Compound	Symmetry	Case	measured	Theory	Result
Nb2Se	C2/m, No. 12	-	volume 18.51 Å³/atom (diffraction)	r²SCAN	volume 18.8 Å³/atom
LiZn2V3O8	C2/m, No. 12	-	-	r²SCAN+rVV10	net moment 0.00 μB/atom
ZrPt	Cmcm	-	-	r²SCAN	shear modulus 59 GPa; Young's modulus 159 GPa
Sc2S	P4/nmm	-	-	GGA-PBEsol	theoretical band gap 0.00 eV
KLiTe2	I-4m2, No. 119	-	-	r²SCAN+rVV10	net moment 0.00 μB/atom
Sc6Sb5Te	C2/m, No. 12	temperature: 1200	-	PET-MAD, by classical dynamics	mean linear thermal expansion from 300 K to 1200 K in dynamics under a universal potential 12.7 10⁻⁶/K
Ba2Bi2O5	P21/c, No. 14	substitutional Ag impurity at the Bi site (AgBi)	-	the study of a defect (r²SCAN, against HSE06's band edges)	defect's formation energy in mid-gap, under the growth that favours it 1.51 eV
PbSb2O6-type CaSb2O6 (0001) surface	-	-	-	the study of adsorption in HSE06 (starting from r²SCAN's structures)	adsorption energy of H2O by HSE06 -1.11 eV
Y2MoO3(SeO3)3	P-1, No. 2	-	-	r²SCAN	bulk modulus 82 GPa
ScHf2N2	Immm, No. 71	-	-	GGA-PBEsol	volume 13.8 Å³/atom
ZnAlSbTe	P3m1	-	-	r²SCAN+rVV10	density 4.94 g/cm³; energy above competing phases 12 meV/atom; cohesive energy 3.04 eV/atom
Zr3SnO8 (111) surface	P2, No. 3	-	-	r²SCAN	surface energy 1.37 J/m2
mawbyite (PbFe2(AsO4)2(OH)2)	-	-	-	r²SCAN+U	energy of the cheapest swap of two unlike atoms 2.48 eV
Zr5Se2S4	C2/m, No. 12	-	-	r²SCAN	volume 19.6 Å³/atom
Lu2Ge2O7	C2/m	-	-	r²SCAN	density 6.69 g/cm³; energy above competing phases 37 meV/atom; cohesive energy 6.06 eV/atom
Sn2Sb2Te5	P-3m1	-	-	r²SCAN+rVV10	shear modulus 24 GPa; Young's modulus 58 GPa